- HgAu2SnTe4 in I-42m, tetragonal: r²SCAN+rVV10 volume per atom 32.7 A^3/atom
- NaMg11Hf11TiB48 in P6/mmm: PBEsol volume per atom 9.7 A^3/atom
- Mg16Ge16AsN31 in P1, triclinic: r²SCAN volume per atom 12.0 A^3/atom
- Ba3Pt4Au11 in P-62m, hexagonal: r²SCAN volume per atom 21.4 A^3/atom
- CuReO4 in Cmcm, orthorhombic: r²SCAN volume per atom 13.7 A^3/atom
- MgHf5N6 in C2/m, monoclinic: r²SCAN volume per atom 11.4 A^3/atom
- Y2ScS4 in I4/mmm, tetragonal: r²SCAN volume per atom 22.7 A^3/atom
- CuP2O6 in C2/c: r²SCAN+U+rVV10 volume per atom 11.8 A^3/atom; vs observed: volume 11.86 Å³/atom (diffraction)
- Zr5MnAl3 in P63/mcm: r²SCAN volume per atom 19.6 A^3/atom
- NiTiW3O12 in R-3, rhombohedral: HSE06 volume per atom 17.7 A^3/atom
- NaCu15Zn8Sn8OTe7Se24 in P1: HSEsol volume per atom 23.9 A^3/atom
- RaPb2TeSe2 in P-3m1, trigonal: r²SCAN+rVV10 volume per atom 34.0 A^3/atom
- MnN4 in I41/amd, tetragonal: r²SCAN volume per atom 14.3 A^3/atom
- In2Se7 in P21/c: r²SCAN+D4 volume per atom 30.0 A^3/atom
- Zr7C6O2 in P-3m1, trigonal: r²SCAN volume per atom 13.4 A^3/atom
- W12Po2Se11S11 in P3: r²SCAN+D4 volume per atom 20.3 A^3/atom